Computed values

Within r2SCAN, MgTi2O5 in Cmcm (remark: without LO-TO splitting) is found to have a highest zone-center phonon of 984 cm-1. As measured, it has a highest zone-centre phonon of 784 cm⁻¹ (at room temperature, by Raman spectroscopy, on a powder).
Within SevenNet-l3i5 (machine-learned potential), AgMgSe2O6 in C2/m (uniaxial ε_[100] = +2.4%, ε_⊥ = 0) (remark: without LO-TO splitting) is found to have a highest zone-center phonon of 846 cm-1.
NbSi5C6 in P3m1 was studied in PET-OMAD-S (machine-learned potential) (remark: without LO-TO splitting), where its highest zone-center phonon equals 873 cm-1.
NaC2Se2 in C2/m was studied in r2SCAN (remark: without LO-TO splitting), where its highest zone-center phonon equals 1432 cm-1.
Within PET-OMat-S (machine-learned potential), AgCuCa10 in I4/mmm (+2.4% (110) biaxial strain, out-of-plane dimension fixed) (remark: without LO-TO splitting) is found to have a highest zone-center phonon of 167 cm-1.
Within PET-MAD-S 1.6 (machine-learned potential), Ga5N2P3 in R3m (remark: without LO-TO splitting) is found to have a highest zone-center phonon of 644 cm-1.
Ga3InPSb3 in Pmm2 (keeping the InAl3PSb3 lattice) was studied in HSE06 (remark: without LO-TO splitting), where its highest zone-center phonon equals 314 cm-1.
Al7P5Sb2 in R3m was studied in PET-MAD-S 1.6 (machine-learned potential) (remark: without LO-TO splitting), where its highest zone-center phonon equals 454 cm-1.
zinc-blende gallium arsenide in F-43m (+4.5% [001]/[110] shear strain) was studied in bond-order (force field) (remark: without LO-TO splitting), where its highest zone-center phonon equals 306 cm-1. Experiment gives unstrained GaAs (F-43m) a highest zone-centre phonon of 267.5 cm⁻¹ (zone-centre TO phonon).
In2MgGeN4 in I-42m (-1% (100) biaxial strain) was studied in PBEsol (remark: without LO-TO splitting), where its highest zone-center phonon equals 684 cm-1.
Al5Pd in I4/mcm was studied in PET-MAD-S 1.6 (machine-learned potential) (remark: without LO-TO splitting), where its highest zone-center phonon equals 434 cm-1.
Within SevenNet-0 (machine-learned potential), Ba4SrTe5 in R-3m (remark: without LO-TO splitting) is found to have a highest zone-center phonon of 103 cm-1.
ZrHf3N in Pm-3m was studied in LDA (remark: without LO-TO splitting), where its highest zone-center phonon equals 519 cm-1.
Ga2In3P3As2 in Imm2 was studied in MACE-MPA-0+D3(BJ) (machine-learned potential) (remark: without LO-TO splitting), where its highest zone-center phonon equals 342 cm-1.
Within HSE06, GaCo4Lu in F-43m (remark: without LO-TO splitting) is found to have a highest zone-center phonon of 324 cm-1.
Within r2SCAN, InBNP in R3m (remark: without LO-TO splitting) is found to have a highest zone-center phonon of 946 cm-1.